First-principles data

bcc Ag was studied in r²SCAN (remark: doubtful), where its energy relative to the fcc structure equals 40.82 meV/atom.
body-centered cubic Pt was studied in GFN1-xTB (tight binding), where its energy relative to the fcc structure equals 10.91 meV/atom.
body-centered cubic Al was studied in LDA (VWN) (remark: doubtful: it includes the strain energy of another functional's geometry), where its energy relative to the fcc structure equals 99.99 meV/atom.
hcp Ni (P6₃/mmc, No. 194) was studied in PBE, where its energy relative to the fcc structure equals 27.82 meV/atom, its Poisson's ratio (Hill average) equals 0.330, its longitudinal speed of sound in a polycrystal equals 5.735 km/s, its transverse speed of sound in a polycrystal equals 2.892 km/s and its elastic Debye temperature equals 435.2 K. Experiment gives Ni (Fm-3m) a Poisson's ratio of 0.31 (polycrystal, 295 K), a longitudinal speed of sound of 5.85 km/s and a transverse speed of sound of 3000 m/s (298 K). Experiment gives Ni (face-centered cubic, Fm-3m) a Debye temperature of 450 K (calorimetric, low-temperature specific heat).